With PBEsol, we obtain for Mn9Cu3C2N in P-3m1 a density of states within about 0.4 eV of the Fermi level of 0.954 states/eV per atom, a spin polarisation near the Fermi level of -8.27 %, a largest spin moment on one atom of 1.859 μB and an energy of mixing from Mn3CuN and Mn3CuC in the Pm-3m structure of -4.856 meV/atom.
With PBE+D3(BJ), we obtain for trigonal S2SeZn3 (11-20) in P3m1, #156 (7.7 Å thick) an ionization energy of 5.89 eV.
Calculations on neutral Va_Sb in trigonal Sb2SrZn2 in P-3m1, #164 (pure-element reservoirs, 30-atom supercell) with PET-OMAD-S (machine-learned potential) yield a formation energy of 2.18 eV.
Calculations on NbSe2 in P63/mmc with PBE+D3(BJ) yield a volume of 21.3 Å³/atom. Experimentally, it has a volume of 21.44 Å³/atom (diffraction).
Calculations on orthorhombic ordered Hf0.5Ti0.5Si2 in F222, #22 with PET-OMat-S (machine-learned potential) yield a bulk modulus of 134 GPa.
Calculations on the (11-20) surface of Ti2N in R-3m (4.5 Å film) with PBEsol yield a surface energy of 2.89 J/m2.
With r2SCAN, we obtain for As_N (site 1 of 3) in monoclinic ordered Ta0.4Nb0.6N in C2, #5 (6.67% As doping) a lattice constant a of 10.71 Å, a lattice constant b of 5.175 Å, a lattice constant c of 4.180 Å, a mean distance from the doped site to its 6 nearest neighbours of 2.394 Å and a change in volume per atom of 4.239 %.
With PBE, we obtain for monoclinic GeN4Si2 (010) in P2_1/m, #11 (4.4 Å thick) an electron affinity of 5.16 eV.
Calculations on Fe substituting for Pt in Cs2PtI6 in Fm-3m (1 in 4) with r2SCAN yield a lattice constant a of 11.54 Å, a mean distance from the doped site to its 6 nearest neighbours of 2.791 Å and a change in volume per atom of -0.815 %.
With PBE, we obtain for the (110) surface of zinc-blende GaP in F-43m (11.7 Å film) a surface energy of 0.75 J/m2. Experiment gives it a surface energy of 0.94 J/m² ((110) face, fracture energy, fracture experiments).
Calculations on vanadium replacing molybdenum in hexagonal MoS4Sn in P-6m2, #187 (1-in-4 replacement) with PBE+D3(BJ) yield a lattice constant a of 3.373 Å, a lattice constant c of 11.74 Å, a mean distance from the doped site to its 6 nearest neighbours of 2.408 Å and a change in volume per atom of -0.923 %.
With HSE03, we obtain for antifluorite sodium sulfide (111) in Fm-3m, #225 (15.1 Å thick) an ionization energy of 4.56 eV.
Calculations on an ultrathin sheet of orthorhombic tungsten difluoride dioxide (WO2F2) in Pmc2_1, #26 (1-layer slab) with rev-vdW-DF2 yield a height between the outermost atoms of 3.688 Å, a lattice constant a of 3.886 Å and a lattice constant b of 7.703 Å.
With SevenNet-l3i5 (machine-learned potential), we obtain for orthorhombic CoNi3Si4Zr2 in C222, #21 an elastic Debye temperature of 419.1 K.
Calculations on cubic palladium aluminate (PdAl2O4) in Fd-3m, #227 with PET-OMat-S (machine-learned potential) yield a shear modulus (Hill average) of 50.20 GPa, a Young's modulus (Hill average) of 138.0 GPa, an elastic constant C11 of 194.8 GPa, an elastic constant C12 of 177.3 GPa, an elastic constant C44 of 128.4 GPa and a highest zone-centre vibration of the computed cell of 707.9 cm⁻¹.
Calculations on alpha-sodium metavanadate (001) (8.4 Å thick) with PBE yield an electron affinity of 3.63 eV.